Simulation summary

crystal & symmetry & method & remark & result & observed \\
\hline
Au2 Ge1 Si1 Sr2 & Pmm2, orthorhombic & DFT (r2SCAN) & doubtful: it includes the strain energy of another functional's geometry & formation energy -0.72 eV/atom & - \\
Li2PdO2 & Immm & RPBE & - & volume 11.1 Å³/atom & volume = 10.41 Å³/atom (diffraction) \\